r²SCAN gives Mg5PdIn intermetallic (P4/mmm) a length of lattice vector a of 4.546 Å, a c lattice constant of 7.127 Å, a density ρ of 3.864 g cm⁻³ and an average nearest-neighbour interatomic distance of 2.816 Å. r²SCAN gives MgZnO2 (Cmmm) (at 1.5 GPa) a length of lattice vector a of 7.727 Å, a unit-cell edge length b of 7.737 Å, a c lattice constant of 3.266 Å, a density ρ of 4.140 g cm⁻³, an average nearest-neighbour interatomic distance of 1.939 Å and a shortest bond length from Zn to its first coordination sphere of 1.949 Å. HSE06+D3 predicts that HfW2O8 (P-3m1) has a length of lattice vector a of 5.843 Å, a c lattice constant of 6.191 Å, a density ρ of 6.115 g cm⁻³, an average nearest-neighbour interatomic distance of 1.790 Å and an avg. distance from W to its 4 NNs of 1.775 Å. r²SCAN predicts that MoSbF6 (R-3) (remark: doubtful: two programs disagree under PBEsol) has a length of lattice vector a of 5.367 Å and a c lattice constant of 15.18 Å. r²SCAN predicts that potassium indium sulfide (KInS2) (R-3m) has a length of lattice vector a of 3.900 Å, a c lattice constant of 21.86 Å, a density ρ of 3.772 g cm⁻³ and an average nearest-neighbour interatomic distance of 2.789 Å. Experiment gives it a = 3.875, c = 21.794 Å (α-NaFeO2 type, 298 K). GGA-PBEsol gives lanthanum osmium germanide (LaOsGe3) (I4mm) a length of lattice vector a of 4.414 Å, a c lattice constant of 10.11 Å, a density ρ of 9.219 g cm⁻³ and an average nearest-neighbour interatomic distance of 2.564 Å. r²SCAN predicts that scandium gallium nitride (Sc2GaN3) (P-3m1) (+0.5% equibiaxial strain in (0001)) has a length of lattice vector a of 3.159 Å, a c lattice constant of 7.540 Å, a density ρ of 5.140 g cm⁻³, an average nearest-neighbour interatomic distance of 2.203 Å, a shortest bond length from N to its first coordination sphere of 2.172 Å and a largest N–ligand distance in the first coordination shell of 2.246 Å. r²SCAN gives Ti2AgAl3 intermetallic (Cmmm) (+1.5% equibiaxial strain in (010)) a length of lattice vector a of 4.013 Å, a unit-cell edge length b of 12.27 Å, a c lattice constant of 3.980 Å, a density ρ of 4.822 g cm⁻³, an average nearest-neighbour interatomic distance of 2.818 Å and a shortest bond length from Ag to its first coordination sphere of 2.826 Å. r2SCAN+D3(BJ) predicts that NaNCO (Cmcm) (remark: doubtful) has a length of lattice vector a of 3.393 Å, a c lattice constant of 6.118 Å and an average Na-site bond length (2 nearest neighbors) of 2.449 Å. r²SCAN predicts that Ta2La4Na2S11O (P1) (at a pressure of 6 GPa) has a length of lattice vector a of 6.233 Å, a unit-cell edge length b of 7.098 Å, a c lattice constant of 9.388 Å, a density ρ of 5.326 g cm⁻³, an average nearest-neighbour interatomic distance of 2.437 Å and a shortest bond length from La to its first coordination sphere of 2.487 Å. r²SCAN gives TiIrAl2 intermetallic (Cmmm) a length of lattice vector a of 4.119 Å, a unit-cell edge length b of 4.116 Å, a c lattice constant of 7.011 Å, a density ρ of 8.215 g cm⁻³, an average nearest-neighbour interatomic distance of 2.641 Å and an avg. distance from Ir to its 8 NNs of 2.576 Å. r²SCAN predicts that YNi2Zn3 intermetallic (P6/mmm) has a length of lattice vector a of 5.086 Å, a c lattice constant of 4.027 Å, a density ρ of 7.408 g cm⁻³ and an average nearest-neighbour interatomic distance of 2.566 Å. HSE gives silver thallium iodide (AgTlI2) (I4/mcm) (at a pressure of 4 GPa) a length of lattice vector a of 8.033 Å, a c lattice constant of 7.479 Å, a density ρ of 7.792 g cm⁻³, an average nearest-neighbour interatomic distance of 2.993 Å, a shortest bond length from Tl to its first coordination sphere of 3.474 Å and a largest Tl–ligand distance in the first coordination shell of 4.016 Å. As measured, AgTlI2 (I4/mcm) at ambient pressure has a = 8.34, c = 7.66 Å (diffraction). r²SCAN gives rhombohedral LaAlO3 (R-3c) (+1.6% uniaxial strain along [0001]) a length of lattice vector a of 5.353 Å, a c lattice constant of 13.32 Å, a density ρ of 6.448 g cm⁻³, an average nearest-neighbour interatomic distance of 2.032 Å, a shortest bond length from O to its first coordination sphere of 1.909 Å and a largest O–ligand distance in the first coordination shell of 1.909 Å. When unstrained LaAlO3 (perovskite, R-3c) is measured, a = 3.791 Å (298 K, pseudocubic). When unstrained LaAlO3 (rhombohedral perovskite, R-3c) is measured, the density is 6.51 g/cm³. r²SCAN predicts that InCd2PN4 (Pmn21) has a length of lattice vector a of 6.474 Å, a unit-cell edge length b of 6.010 Å, a c lattice constant of 5.510 Å, a density ρ of 6.609 g cm⁻³ and an average nearest-neighbour interatomic distance of 1.860 Å. HSE predicts that Al3InP2Sb2 (Cm) has a length of lattice vector a of 15.34 Å, a unit-cell edge length b of 4.193 Å, a c lattice constant of 7.220 Å, a density ρ of 4.025 g cm⁻³, an average nearest-neighbour interatomic distance of 2.477 Å and a cell angle beta (conventional cell) of 117.1 °.